With DFT (r2SCAN), we obtain for rocksalt silver(I) chloride (space group Fm-3m, cubic) a volume of 21 Å³ per atom. Experiment gives AgCl (Fm-3m) a volume of 21.33 Å³/atom (diffraction). With GFN1-xTB (tight binding), we obtain for InGa3AlP2As3 (space group Cm, monoclinic) a volume of 23 Å³ per atom. With EAM (force field), we obtain for PtFeCoNi5 (space group Immm, orthorhombic) a volume of 11 Å³ per atom. Calculations on MgZn2O3 (space group R3, rhombohedral) with DFT (PBE) yield a volume of 12 Å³ per atom. Calculations on In2AlAs3 (space group I-4m2, tetragonal) with PET-OMat-S (machine-learned potential) yield a volume of 27 Å³ per atom. With DFT (PBEsol), we obtain for beta-germanium(IV) nitride (space group P63/m, hexagonal) a volume of 12 Å³ per atom. With SevenNet-0 (machine-learned potential), we obtain for FeNiTlS2 (space group I-4m2) (remark: not the ground state) a volume of 19 Å³ per atom. Calculations on ruthenium diboride (space group Pmmn, orthorhombic) with DFT (PBEsol) yield a volume of 9 Å³ per atom. As measured, it has a volume of 8.97 Å³/atom (diffraction). Calculations on Sn3PbSe4 (space group Pm-3m, cubic) with DFT (PBE) yield a volume of 28 Å³ per atom. Calculations on ordered In0.5Ga0.5P (space group Pmn21, orthorhombic) with MACE-MPA-0+D3(BJ) (machine-learned potential) yield a volume of 23 Å³ per atom. With PET-MAD-S 1.6 (machine-learned potential), we obtain for K2Ga3 (space group I4/mmm, tetragonal) a volume of 27 Å³ per atom. Calculations on HfMoN2 (space group P-6m2) with DFT (PBEsol) yield a volume of 12 Å³ per atom. Calculations on γ-P3N5 (space group Imm2) with DFT (PBEsol) yield a volume of 9 Å³ per atom. In experiments on it, the volume is 9.25 Å³/atom (diffraction). Calculations on ordered InSb0.5P0.5 (space group P-4m2, tetragonal) with DFT (LDA) yield a volume of 29 Å³ per atom. With rVV10, we obtain for ZrMoTe4 (space group P21/m, monoclinic) a volume of 29 Å³ per atom. Calculations on TaVTi2O8 (space group Immm, orthorhombic) with BLYP yield a volume of 11 Å³ per atom.